DFT results

[r2SCAN meta-GGA] Mg2Ge2P3N (C2): speed of sound (shear waves, polycrystal) = 3.534 km s⁻¹, Debye temperature (elastic) = 441.3 K
[DFT (PBEsol)] HfTaV₂Ge₂ (No. 99): formation enthalpy = -0.6 eV atom⁻¹
[DFT (PBEsol)] HgCd₂Te₃ (No. 31) (remark: without LO-TO splitting): top zone-centre optical mode = 152 cm⁻¹
[MACE-MPA-0 (machine-learned potential)] stishovite (silica): average volume per atom = 8 A^3/atom [lab value: volume = 7.79 Å³/atom (diffraction)]